Calculated properties

With HSE06 + SOC, we obtain for holes in LiRh2Si2 in P4/mbm a maximum power factor per unit relaxation time (PF/τ) at 300 K of 0.20 ×10¹⁰ W/(m K² s), a maximum power factor per unit relaxation time (PF/τ) at 600 K of 0.77 ×10¹⁰ W/(m K² s) and a maximum power factor per unit relaxation time (PF/τ) at 900 K of 1.1 ×10¹⁰ W/(m K² s).

Calculations on MgRuF6 in No. 148 with r2SCAN meta-GGA (remark: without LO-TO splitting) yield a highest-frequency Γ mode without LO–TO splitting of 646 cm^-1.

With HSE06 + SOC, we obtain for mobile electrons in Te4O9 in No. 148 a thermopower at 300 K for a doping level of 1e+18 cm⁻³ of -508 uV/K, a thermopower at 300 K for a doping level of 1e+19 cm⁻³ of -312 uV/K, a thermopower at 300 K for a doping level of 1e+20 cm⁻³ of -133 uV/K and a thermopower at 300 K for a doping level of 1e+21 cm⁻³ of -36 uV/K.

With r2SCAN meta-GGA, we obtain for SrTiIrO6 in No. 149 (remark: without LO-TO splitting) a highest-frequency Γ mode without LO–TO splitting of 715 cm^-1.

Calculations on Mn5Ge2 in Ibam (at 300 K) with r2SCAN meta-GGA yield a third-order force as a percentage of the second-order force for classical thermal displacements of 18, a four-phonon share of heat-carrying phonon scattering in per cent of 6 and a coherences' conductivity κC as a percentage of total lattice thermal conductivity of 11.

Calculations on La4Cu4O4Se3S in P4mm with r2SCAN meta-GGA yield a powder SHG coefficient of 0.66 pm/V, a largest nonlinear optical coefficient d with fundamental and second harmonic polarised in the same direction of 0.79 pm/V and a nonlinear optical Miller delta δM of 0.003 pm/V.

Calculations on bcc Rb with r2SCAN meta-GGA yield a plasma frequency ωp of 3.8 eV, a Fermi-surface rms of the electron group velocity of 0.79 ×10⁶ m/s, a N(EF) for both spins of 0.85 per eV per atom, a total e–ph coupling constant of 0.10, a transport EPC parameter of 0.06 and a phonon energy at which the cumulative transport electron-phonon coupling reaches half its total of 4.5 meV. In the lab, it shows a plasma energy of 3.65 eV (from optical plasma edge, core polarisation neglected).

With r2SCAN meta-GGA, we obtain for BaYAgS3 in No. 63 (at T = 600 K) a lattice thermal conductivity of 0.98 W/(m K), a lattice thermal conductivity κl in the absence of isotopic disorder of 0.98 W/(m K), a κL at 100 nm grain size of 0.83 W/(m K), a phonon thermal diffusivity of 0.58 mm²/s, a CV of 1.67 MJ/(m³ K) and a Cv-weighted anharmonic phonon linewidth as % of frequency of 6.3.

With HSE06 + SOC, we obtain for In3AsSe3 in No. 8 a Seebeck coefficient along the maximum-conductivity direction at zero doping and T = 600 K of -298 uV/K, a Seebeck coefficient along the maximum-conductivity direction at zero doping and T = 900 K of -195 uV/K, a Seebeck coeff. (intrinsic, 2nd most conductive direction, 600 K) of -724 uV/K, a Seebeck coeff. (intrinsic, 2nd most conductive direction, 900 K) of -502 uV/K, a Seebeck coeff. (intrinsic, 3rd most conductive direction, 600 K) of -735 uV/K and a Seebeck coeff. (intrinsic, 3rd most conductive direction, 900 K) of -505 uV/K.

With r²SCAN + SOC, we obtain for electrons in Al4(P2S6)3 in C2 a thermopower at 300 K for a doping level of 1e+18 cm⁻³ of -555 uV/K, a thermopower at 300 K for a doping level of 1e+19 cm⁻³ of -359 uV/K, a thermopower at 300 K for a doping level of 1e+20 cm⁻³ of -176 uV/K and a thermopower at 300 K for a doping level of 1e+21 cm⁻³ of -49 uV/K.

With r²SCAN+U, we obtain for KNiGa2(PO4)3·2H2O in No. 15 (remark: without LO-TO splitting) a highest-frequency Γ mode without LO–TO splitting of 3568 cm^-1.

Calculations on BaY2O4 in No. 62 with r2SCAN meta-GGA yield an αV/3 at 100 K of 5.0 10⁻⁶/K, an αV/3 at 200 K of 8.3 10⁻⁶/K, an αV/3 at 300 K of 9.6 10⁻⁶/K, an αV/3 at 400 K of 10.2 10⁻⁶/K, an αV/3 at 500 K of 10.5 10⁻⁶/K and an αV/3 at 700 K of 10.7 10⁻⁶/K. In experiments on BaY2O4 (Pnma), the linear thermal expansion coefficient is 10.8 10⁻⁶/K (polycrystal, 88% dense, 300 to 1000 K, dilatometry).

Calculations on YInTeS in No. 160 with r²SCAN+rVV10 and r²SCAN yield a hole polaron coupling constant (Froehlich alpha) of 0.835, a hole polaron stabilization energy of 20 meV, a m_pol (holes) of 0.33 mₑ and an average ħω_LO of 24 meV.

With r2SCAN meta-GGA, we obtain for Mg3Hf2ZrN6 in C2/m (at 300 K) a third-order force as a percentage of the second-order force for classical thermal displacements of 11, a four-phonon share of heat-carrying phonon scattering in per cent of 7 and a coherences' conductivity κC as a percentage of total lattice thermal conductivity of 4.

With HSE06 + SOC, we obtain for hole transport in ZnGe(PO4)2 in No. 12 a thermopower at 300 K for a doping level of 1e+18 cm⁻³ of 563 uV/K, a thermopower at 300 K for a doping level of 1e+19 cm⁻³ of 366 uV/K, a thermopower at 300 K for a doping level of 1e+20 cm⁻³ of 180 uV/K and a thermopower at 300 K for a doping level of 1e+21 cm⁻³ of 55 uV/K.

Calculations on mobile electrons in hexagonal BaBr2 with r²SCAN + SOC yield a thermopower at 600 K for a doping level of 1e+18 cm⁻³ of -512 uV/K, a thermopower at 600 K for a doping level of 1e+19 cm⁻³ of -316 uV/K and a thermopower at 600 K for a doping level of 1e+20 cm⁻³ of -138 uV/K.